Calculated properties

At the rigid-ion Morse (force field) level, ZrGeSi2O8 (C2) shows a volume of 16.1 Å³ per atom.
According to DFT (PBE), SnGeSi2O8 (Pmmm) has a formation energy of -1.97 eV atom⁻¹.
According to PET-OMAD-S (machine-learned potential), Al2B2N3P (P-6m2) (remark: doubtful: it includes the strain energy of another functional's geometry) has a formation energy of 1.03 eV atom⁻¹.
At the SevenNet-0 (machine-learned potential) level, the cobalt nickel germanide CoNi2Ge6 (I4/mmm) shows a polycrystalline shear modulus in the Voigt-Reuss-Hill approximation of 18.11 GPa, a VRH Young's modulus of 51.35 GPa, an elastic stiffness c11 of 128.7 GPa, an elastic stiffness c12 of 91.40 GPa, an elastic stiffness c13 of 92.83 GPa and an elastic stiffness c33 of 127.0 GPa.
According to revPBE, GeSi7 (P-4m2) (-1% biaxial strain in the (001) plane) has an E_strain of 2.163 meV per atom and a direction-averaged in-plane stress σip (positive for tension) of -1.653 GPa.
According to r2SCAN meta-GGA, the indium gallium oxide InGaO3 (R3c) (-0.8% biaxial strain in the (11-20) plane) has an E_strain of 1.495 meV per atom and a direction-averaged in-plane stress σip (positive for tension) of -2.509 GPa.
At the PET-OMat-S (machine-learned potential) level, the lanthanum aluminum tantalum sulfide LaAlTa2S8 (Cm) (-2% biaxial strain in the (001) plane) shows an E_strain of 5.980 meV per atom and a direction-averaged in-plane stress σip (positive for tension) of -1.984 GPa.
According to SevenNet-0 (machine-learned potential), SiGe (P63/mmc) (remark: doubtful: it relaxed to a cell whose proportions differ from the given one's by over 8%) has a bulk modulus B of 89 GPa.
According to DFT (PBEsol), the Ru-Ni-Cu compound RuNi2Cu2 (C2/m) (+3% biaxial strain in the (100) plane) has a longest Ni bond length in the first coordination shell of 2.660 angstrom and an out-of-plane strain normal to (100) of -3.834 %.
At the SevenNet-l3i5 (machine-learned potential) level, Hg2SeS (P-4m2) (remark: without LO-TO splitting) shows an ω_max(Γ) of 211 cm^-1.
According to r2SCAN meta-GGA, the gallium aluminum arsenide Ga5Al3As8 (P3m1) (P3m1 order with 12% unlike pairs) has a theoretical minimum vertical band gap of 1.034 eV.
According to DFT (PBEsol), the Fe-Pt-Ni compound FePtNi6 (P4/mmm) (+1.2% shear strain between [110] and [001]) has a mean density of states in a window of roughly ±0.2 eV centred on EF of 1.250 states/eV per atom, a spin polarization around the Fermi energy of -61.51 %, a maximum spin magnetic moment on a single atom of 2.808 μ_B, an E_strain of 0.681 meV per atom and a shear stress τ of 1.645 GPa.
At the SevenNet-0 (machine-learned potential) level, Cd3ZnS2Se2 (Pm) (-2.4% biaxial strain in the (001) plane) shows an E_strain of 7.833 meV per atom and a direction-averaged in-plane stress σip (positive for tension) of -2.035 GPa.
At the WC level, the yttrium scandium oxide YScO3 (P3m1) shows a theoretical VBM–CBM gap of 3.65 eV. Experimentally, YScO3 (phase not stated) has a band gap of 5.8 eV (film, co-sputtered on Ge).
According to rVV10, the lead scandium telluride PbSc2Te4 (R-3m) has a volume of 32.2 Å³ per atom.
According to DFT-LDA, the calcium copper silicide CaCu2Si2 (I4/mmm) (at 6 GPa) has a length of lattice vector a of 3.900 angstrom, a c of 9.602 angstrom, a crystal density of 5.079 g cm⁻³, a nearest-neighbor distance averaged over all atoms of 2.445 angstrom, a minimum first-shell distance around Ca of 2.989 angstrom and a longest Ca bond length in the first coordination shell of 3.093 angstrom. In experiments on CaCu2Si2 (I4/mmm) at ambient pressure, a = 4.04, c = 10 Å (diffraction).
According to HSE06@PBE, InGaSSe (P-6m2) (+0.75% biaxial strain in the (0001) plane) has a theoretical minimum vertical band gap of 1.122 eV.
At the DFT (PBE) level, the strontium bismuth tantalum oxide Sr2BiTaO6 (P4/mmm) shows a volume of 15.8 Å³ per atom.
According to DFT-LDA, SnGeS3Se (P1) has a formation energy of -0.36 eV atom⁻¹.
At the PET-OMat-S (machine-learned potential) level, W3Co3Ge2Si (P-62m) shows a lowest optical phonon frequency at Γ (imaginary shown as negative) of 82.06 cm^-1.
At the GW (G0W0@PBE) level, CSiO4 (Cmmm) shows a theoretical VBM–CBM gap of 2.97 eV.
At the LAK level, Al4Se3S (P3m1) (-0.8% biaxial strain in the (0001) plane) shows a theoretical VBM–CBM gap of 1.90 eV.
At the PET-OMat-S (machine-learned potential) level, Fe6CoPt (P4/mmm) shows a polycrystalline shear modulus in the Voigt-Reuss-Hill approximation of 71.53 GPa, a VRH Young's modulus of 187.6 GPa, an elastic stiffness c11 of 281.6 GPa, an elastic stiffness c12 of 68.82 GPa, an elastic stiffness c13 of 143.9 GPa and an elastic stiffness c33 of 217.9 GPa.
At the DFT (PBEsol) level, the magnesium osmium hydride Mg2OsH6 (Fm-3m) (+2% biaxial strain in the (111) plane, other dimensions held) shows a lowest optical phonon frequency at Γ (imaginary shown as negative) of 155.5 cm^-1.
According to PET-OMat-S (machine-learned potential), Pb5Se2Te3 (R-3m) has a formation energy of -0.47 eV atom⁻¹.
According to DFT (PBEsol), the Co-Pt-Ni-Al compound CoPt2NiAl4 (Amm2) has a formation energy of -0.78 eV atom⁻¹.
According to DFT (PBEsol), the Fe-Co-Ni compound Fe2CoNi (P4mm) (-0.75% uniaxial strain along [100]) has a magnetic moment of 1.77 μB/atom.
At the revPBE+D3(BJ) level, the rubidium sodium oxide RbNaO (P4/nmm) shows a harmonic mean of the directional hole effective masses of 2.881 mₑ.
At the r2SCAN meta-GGA level, the vanadium tungsten nitride V3W4N7 (P3m1) (-1.6% uniaxial strain along [0001]) shows a mean ε_trans of 0.394 %.
At the SevenNet-0 (machine-learned potential) level, Mn2NF2Cl (Pmmm) (remark: not the ground state) shows a volume of 13.9 Å³ per atom.
According to DFT (PBE), Sn8S2Se5Te (Pm) (on the lattice of Ge8S2Se5Te) has a mean density of states in a window of roughly ±0.4 eV centred on EF of 0.092 states/eV per atom.
According to GW (G0W0@PBE), Cd2SSe (P-4m2) has a theoretical minimum vertical band gap of 1.289 eV.